Task: estimate the PBE result for Sc3Hf intermetallic (space group P-6m2, hexagonal).
Answer: V/N 24.0 A^3/atom

Q: What does r²SCAN give for the barium yttrium magnesium oxide BaY2MgO5 (space group Immm, orthorhombic)?
A: The V/N is 13.8 A^3/atom.

Task: estimate the r²SCAN+rVV10 result for TaMoSe4 (space group Pm).
Answer: V/N 21.3 A^3/atom

Task: estimate the r²SCAN result for the barium beryllium oxide BaBe4O5 (space group Cmm2, orthorhombic).
Answer: V/N 11.3 A^3/atom

Task: estimate the r²SCAN result for GdIr2Be2 intermetallic (space group I4/mmm, tetragonal).
Answer: V/N 15.1 A^3/atom

Q: What does r²SCAN+U give for Ba2NiMoO6 (space group P-3m1)?
A: The V/N is 14.4 A^3/atom.
Measurements on Ba2NiMoO6 (Fm-3m) find a volume of 13.03 Å³/atom (diffraction).

Q: What does r²SCAN give for NaFe2Pt3 intermetallic (space group P6/mmm, hexagonal)?
A: The V/N is 17.2 A^3/atom.

Task: estimate the r²SCAN+rVV10 result for Sr(OH)F (space group P1, triclinic).
Answer: V/N 12.2 A^3/atom